Mg₆SeTe₅ (space group No. 146); HSE06; theoretical electronic band gap: 3.13 eV
ScSbNi₂O₆ (space group No. 146), -1% biaxial strain in the (11-20) plane; GW (G0W0@r2SCAN) (remark: not the ground state); theoretical electronic band gap: 4.05 eV
Al₂GaN₂P (space group No. 119); revTPSS; theoretical electronic band gap: 0.00 eV
Zr₄S₅Se₃ (space group No. 6); r2SCAN0; theoretical electronic band gap: 2.16 eV
galena (lead sulfide); HSE06; theoretical electronic band gap: 0.99 eV [experiment: band gap 0.41 eV (direct)]
M-yttrium tantalate; HSE06; theoretical electronic band gap: 5.74 eV [experiment: band gap 5.0 eV (transmittance)]
Cd₃HgS₂Se₂ (space group No. 160); HSE06; theoretical electronic band gap: 0.96 eV
tetragonal cesium azide; r2SCAN+D3(BJ)-ATM; theoretical electronic band gap: 4.64 eV
HfBi₂CaO₆ (space group No. 146), -3.6% biaxial strain in the (0001) plane, other dimensions held; LDA; theoretical electronic band gap: 3.16 eV
BaGa2O4 (space group Ama2); DD-RSH-CAM; theoretical electronic band gap: 6.75 eV
GaInCuAgTe₄ (space group No. 82); r2SCAN; theoretical electronic band gap: 0.54 eV
BeCdSe₂ (space group No. 122), on the lattice of MgBeSe2; r2SCAN; theoretical electronic band gap: 2.51 eV
ZnCd₂Se₃ (space group No. 36), on the lattice of Cd2ZnS3; GW (G0W0@r2SCAN); theoretical electronic band gap: 2.22 eV [experiment: unstrained ZnCd2Se3 (alloy, P63mc): band gap 1.99 eV (295 K, photoluminescence)]
Al₃In₃Sb₂As₄ (space group No. 156), -2% biaxial strain in the (11-20) plane; LDA (remark: doubtful: the gap is so narrow that the bands may be crossed or inverted); theoretical electronic band gap: 0.04 eV
AlGa₃N₄ (space group No. 160), +0.8% uniaxial strain along [11-20]; HSE06; theoretical electronic band gap: 3.40 eV [experiment: Al0.25Ga0.75N (alloy): optical gap 4.2 eV (film, nanostructure, 10 K, approximate absorption edge, waveguide layer in GaN quantum dot heterostructure, photoluminescence excitation)]
TiSi₄C₅ (space group No. 82); HSE06; theoretical electronic band gap: 2.71 eV
zinc-blende cadmium telluride (space group No. 216); HSE06; theoretical electronic band gap: 1.51 eV [experiment: band gap 1.49 eV (300 K)]
SnHfO₄ (space group No. 65), at 2.5 GPa; LDA; theoretical electronic band gap: 2.55 eV
Al₂CuCo₃ (space group No. 99), +3% biaxial strain in the (001) plane; LDA; theoretical electronic band gap: 0.00 eV
Pt₂YCa (space group No. 123), -1.5% uniaxial strain along [001]; rSCAN; theoretical electronic band gap: 0.00 eV
InAlGa2Sb3As (space group Pm); rSCAN; theoretical electronic band gap: 0.00 eV
Ga₂CoNi (space group No. 123); HSE06; theoretical electronic band gap: 0.00 eV
SrAu2SiSSe3 (space group P1); evGW@r2SCAN; theoretical electronic band gap: 2.35 eV
GaKRbF₅ (space group No. 47); AM05; theoretical electronic band gap: 5.86 eV
ZnRuSr (space group No. 187); HSEsol (remark: doubtful: it relaxed to a cell whose proportions differ from the given one's by over 8%); theoretical electronic band gap: 0.00 eV
SnPd₂Ag₂Sb (space group No. 99); HISS+SOC; theoretical electronic band gap: 0.00 eV
LaPt4Zn (space group P-6m2); HSE06; theoretical electronic band gap: 0.00 eV
YScN₂ (space group No. 25); HSE06; theoretical electronic band gap: 0.94 eV
Nb₂TiCN₂ (space group No. 139); rev-vdW-DF2; theoretical electronic band gap: 0.00 eV
zinc-blende gallium antimonide (space group No. 216), -2% biaxial strain in the (001) plane; mBEEF; theoretical electronic band gap: 0.18 eV [experiment: unstrained GaSb (F-43m): band gap 0.8 eV (80 K, optical absorption edge)]
Ga2B4As3Sb3 (space group P3m1); ωB97X; theoretical electronic band gap: 5.43 eV
InKTe₂ (space group No. 119); HSE06; theoretical electronic band gap: 1.31 eV